Calculated properties

Within HSE06 hybrid DFT, C1 F1 Sr1 (C2/m, monoclinic) is found to have a volume of 18 Å3/atom. Within HSE06 hybrid DFT, Au1 O1 S1 Y1 (Cmme, orthorhombic) (-1% biaxial strain in the (001) plane) is found to have a volume of 17 Å3/atom. As2 Bi1 La4 Sb1 (P2/m, monoclinic) (+1.2% uniaxial strain along [100]) was studied in PET-OMAD-S (machine-learned potential), where its volume equals 32 Å3/atom. Within r2SCAN meta-GGA, Co1 Ga4 Ir1 Sc2 (Amm2, orthorhombic) is found to have a volume of 16 Å3/atom. Within Stillinger-Weber (force field), Cd3 S2 Te4 Zn3 (P3m1, trigonal) is found to have a volume of 28 Å3/atom. γ-MoC was studied in SCAN, where its volume equals 10 Å3/atom. In2 Mo1 N6 W1 (R3, rhombohedral) was studied in r2SCAN meta-GGA, where its volume equals 12 Å3/atom. Within optPBE-vdW, As1 K3 P2 (C2/c, monoclinic) (+1.6% uniaxial strain along [100]) is found to have a volume of 33 Å3/atom. O12 Sc6 W1 (R$\bar{3}$, rhombohedral) (at 4.5 GPa) was studied in r2SCAN meta-GGA, where its volume equals 11 Å3/atom. Experimentally, O12 Sc6 W1 (R-3) at ambient pressure has a volume of 11.64 Å³/atom (diffraction). Within r2SCAN meta-GGA, Al1 As2 Ga2 N1 (P3m1, trigonal) is found to have a volume of 19 Å3/atom. Within GGA-PBEsol, Ba2 O8 Ru3 (C2/m, monoclinic) (-1.2% biaxial strain in the (001) plane) is found to have a volume of 14 Å3/atom. Within HSE06+D3, Se2 Si1 (P$\bar{3}$m1, trigonal) (+2.25% biaxial strain in the (0001) plane) is found to have a volume of 22 Å3/atom. Experiment gives unstrained Se2 Si1 (Ibam) a volume of 28.25 Å³/atom (diffraction).